Computed values

| Formula | Space group | Case | lab value | Theory | Remark | Result |
|---|---|---|---|---|---|---|
| P2Rb4Zn | No. 166 | - | - | r2SCAN+SOC | - | CBM effective mass 0.29 mₑ |
| Ni5Li | P4/mmm | - | - | rev-vdW-DF2 | - | E_f 0.02 eV/atom |
| AgCsO2Rb4Te | No. 123 | - | - | PBEsol | doubtful | mh* (harmonic average over directions) 2.011 mₑ |
| CsNa2O6RbTi2 | No. 38 | - | - | PBEsol | doubtful: the cell and its end members may not have kept one structure | ΔE_mix vs. Cmcm CsNaTiO3 and Cmcm RbNaTiO3 2.044 meV atom⁻¹ |
| Rh2Ta | No. 63 | -2.4% isotropic strain within the (010) plane | - | r²SCAN | - | average volume per atom 14.7 Å^3/atom |
| Co4GeMn3 | No. 139 | +1.6% isotropic strain within the (100) plane | - | HSE06 | doubtful | average volume per atom 13.4 Å^3/atom |
| BeZnGe2Sb4 | I-4 | - | - | SevenNet-l3i5 (machine-learned potential) | - | Hill shear modulus 13.77 GPa; Young's modulus (Voigt–Reuss–Hill average) 36.97 GPa; stiffness matrix element C11 50.73 GPa; stiffness matrix element C12 33.75 GPa; stiffness matrix element C13 32.20 GPa; stiffness matrix element C33 53.65 GPa |
| 3R-silver gallium oxide | - | at p = 10 GPa | AgGaO2 (Pna21) at ambient pressure: volume 13.59 Å³/atom (293 K, diffraction) | HSE06 | - | average volume per atom 11.4 Å^3/atom |
| Al2AsB2PSb2 | No. 5 | - | - | PET-OMAD-S (machine-learned potential) | - | Debye temperature (elastic) 399.0 K |
| CaCuGe | P63/mmc | - | CaCuGe (Pna21): volume 19.46 Å³/atom (diffraction) | HISS | doubtful: it relaxed to a cell whose proportions differ from the given one's by over 8% | average volume per atom 20.9 Å^3/atom |
| MoPtTe4 | No. 164 | - | - | HSE06 | - | average DOS within approximately ±0.2 eV of the Fermi level 0.260 states/eV per atom; spin polarisation of the electronic states near the Fermi level 45.06 %; highest spin magnetic moment among all atomic sites 2.421 μB |
| CdHg4Se4Te | No. 44 | - | - | PET-OMat-S (machine-learned potential) | - | E_f -0.25 eV/atom |
| CuSi2Zr | No. 129 | - | - | MACE-MPA-0 (machine-learned potential) | - | E_f -0.55 eV/atom |
| Ba3Sr3P3ICl2 | Cm | -3.6% biaxial strain in the (001) plane | - | r²SCAN | - | elastic strain energy 18.09 meV atom⁻¹; average in-plane stress (σxx + σyy)/2 (tensile > 0) -2.396 GPa |
| Ba3MgO | No. 221 | - | - | SCAN | - | average DOS within approximately ±0.2 eV of the Fermi level 0.900 states/eV per atom |
| HgTi8 | No. 139 | - | - | HSE06 | - | E_f -0.02 eV/atom |
| Br3Cd3Sb | No. 6 | - | - | TASK | - | mh* (harmonic average over directions) 0.307 mₑ |
| Fe4Pd5 | I4/mmm | - | - | PBEsol+SOC | - | net spin moment 1.44 Bohr magnetons per atom |
| Al3B2P4Sb | R3m | - | - | N12 | - | average DOS within approximately ±0.2 eV of the Fermi level 0.198 states/eV per atom |
| C3Mo2NTi2 | No. 65 | - | - | PBEsol | - | E_f -0.67 eV/atom |
| Al3CuY2 | No. 156 | - | - | PBEsol | - | stiffness matrix element C33 98.49 GPa; stiffness matrix element C44 71.45 GPa; orientationally averaged unscreened plasma frequency 2.837 eV; basal-plane Drude plasma energy ħω_p 3.235 eV; ρ0λ averaged over transport directions 26.17 10⁻¹⁶ Ω m²; ab-plane ρ × λ 21.49 10⁻¹⁶ Ω m² |
| As3B2Ga2N | No. 8 | - | - | HSE06 | - | average DOS within approximately ±0.2 eV of the Fermi level 0.058 states/eV per atom |
| Al2O6SnZn | No. 164 | same cell size and shape as CdAl2SnO6 | - | LDA | - | theoretical electronic band gap 0.00 eV |
| Cu2GeSe3 (copper germanium selenide) | No. 36 | - | - | PET-MAD-S 1.6 (machine-learned potential) | without LO-TO splitting | highest optical phonon frequency at Γ 266 cm-1 |
| CdHgMg4S6 | P3m1 | - | - | mBJ | - | mh* (harmonic average over directions) 0.625 mₑ |
| AgGeY | No. 186 | - | - | LDA | - | E_f -0.72 eV/atom |
| Ir4SSb4Se3 | No. 146 | same cell size and shape as Ir4Bi4Se3S | - | HSE06 | - | theoretical min. direct gap 2.080 eV |
| Si5GeSn4 | R3m | at 4 GPa | - | HSE06 | - | theoretical electronic band gap 0.36 eV |
| Ca3F3N | No. 11 | - | - | HSE06 | without LO-TO splitting | highest optical phonon frequency at Γ 511 cm-1 |
| Al2Na2Po3Te | No. 42 | - | - | PBEsol | - | E_f -0.49 eV/atom |
| Ba2BiLuO6 | No. 225 | - | - | HSE06+BSE | - | refractive index at 589 nm including excitonic effects 2.228 |
| NiPd4 | No. 12 | - | - | HSE06 | - | theoretical electronic band gap 0.00 eV |